Computed values

At the PBEsol level, Pt5Pd7 (space group Cm) shows a length of lattice vector a of 11.66 Å, a b of 3.894 Å, a c of 8.679 Å, a D_calc of 16.20 g/cc, an average nearest-neighbor distance of 2.740 Å and an interaxial angle β in the conventional cell of 116.5 deg. At the r²SCAN level, Ni2Au7 (space group P-31m, trigonal) (uniaxial strain ∥ [1-100]: -1%) shows a length of lattice vector a of 4.930 Å, a c of 6.815 Å, a D_calc of 17.19 g/cc, an average nearest-neighbor distance of 2.724 Å, a shortest Ni–neighbor distance in the first coordination shell of 2.718 Å and a longest center-to-vertex distance in the Ni coordination polyhedron of 2.876 Å. According to r²SCAN, Li6UO6 (space group R-3m) has a length of lattice vector a of 8.368 Å, a c of 7.353 Å, a D_calc of 4.197 g/cc, an average nearest-neighbor distance of 1.950 Å, a shortest O–neighbor distance in the first coordination shell of 1.938 Å and a longest center-to-vertex distance in the O coordination polyhedron of 2.093 Å. When it is measured, a = 8.338, c = 7.352 Å (diffraction). According to PBEsol, Cu2Co (space group P-3m1, trigonal) ((0001)-plane biaxial strain: -3%) has a length of lattice vector a of 2.403 Å, a c of 6.329 Å, a D_calc of 9.755 g/cc, an average nearest-neighbor distance of 2.403 Å, a shortest Cu–neighbor distance in the first coordination shell of 2.403 Å and a longest center-to-vertex distance in the Cu coordination polyhedron of 2.543 Å.